Formula & Symmetry & Functional & Result & experimental value \\
\hline
Ca$_{5}$In$_{2}$Sb$_{6}$ & Pbam, no. 55 & r²SCAN+rVV10 shifted to the HSE06 gap & calculated optical absorption onset relative to E$_{g}$ 0.42 eV; direct-transition absorption onset at α = 10 × 10⁴ cm⁻¹ 1.66 eV; direct absorption coefficient at 589 nm 19 per μm; ideal solar cell efficiency η (thickness L = 0.5 μm, direct absorption) 15.9 % & - \\
LaMnFeGe$_{2}$ & I-4m2, no. 119 & r2SCAN meta-GGA & V$_{zz}$(La) -1.85 ×10²¹ V/m²; lanthanum electric field gradient (EFG) asymmetry parameter 0.71; La quadrupolar coupling magnitude 9.21 MHz; highest nuclear quadrupole resonance frequency of lanthanum 1.87 MHz; V$_{zz}$(Mn) 1.09 ×10²¹ V/m²; manganese electric field gradient (EFG) asymmetry parameter 0.56 & - \\
Hf4AuSi4 & C2/m & r2SCAN meta-GGA & elastic stiffness constant C$_{44}$ 114 GPa; elastic stiffness constant C$_{55}$ 87.9 GPa; elastic stiffness constant C$_{66}$ 95.1 GPa; elastic stiffness constant C$_{15}$ 5.0 GPa; elastic stiffness constant C$_{25}$ -0.8 GPa; elastic stiffness constant C$_{35}$ 5.0 GPa & - \\
CsLiIn$_{2}$I$_{8}$ & P-3, no. 147 & r²SCAN+rVV10 & average Bader volume of Cs 43.5 Å^3; average Bader volume of Li 4.2 Å^3; average Bader volume of In 21.7 Å^3; average Bader volume of I 50.5 Å^3 & - \\
Sr7Ca2Al3O12F3 & P1 & HSE06 hybrid DFT & calculated electronic band gap 6.03 eV & - \\
Bi$_{6}$TaO$_{12}$ & R-3, no. 148 & r2SCAN meta-GGA & Ta quadrupolar coupling magnitude 88.4 MHz; highest nuclear quadrupole resonance frequency of tantalum 19.0 MHz & - \\
Hf4MnRu5 & P4/mmm & r2SCAN meta-GGA & enthalpy of formation -0.70 eV per atom & - \\
TiAs$_{2}$Te$_{6}$ & C2/m, no. 12 & HSE06 hybrid DFT & calculated band gap in the presence of spin-orbit coupling 0.00 eV & - \\
P-phase sodium niobate & Pbcm, no. 57 & r2SCAN meta-GGA & V$_{zz}$(Nb) 2.87 ×10²¹ V/m²; niobium electric field gradient (EFG) asymmetry parameter 0.85; Nb quadrupolar coupling magnitude 22.2 MHz; highest nuclear quadrupole resonance frequency of niobium 3.48 MHz & NaNbO3 (Pmc21): field gradient asymmetry = 0.7 (for Nb, give or take 0.1, by nuclear magnetic resonance), quadrupole coupling = 20.3 MHz (for Nb, for ⁹³Nb, by nuclear magnetic resonance) \\
CsRbEu$_{2}$Bi$_{2}$ & P4mm, no. 99 & r²SCAN+U & mean combined spin moment of each Eu atom and the polarization it induces 6.94 μB & - \\
FePd$_{5}$ & P-62m, no. 189 & r2SCAN meta-GGA & g(E$_{F}$) 0.64 per eV per atom & - \\
BaAg(SeO$_{3}$)$_{2}$ & C2/c, no. 15 & r2SCAN meta-GGA & elastic stiffness constant C$_{46}$ 8.9 GPa & - \\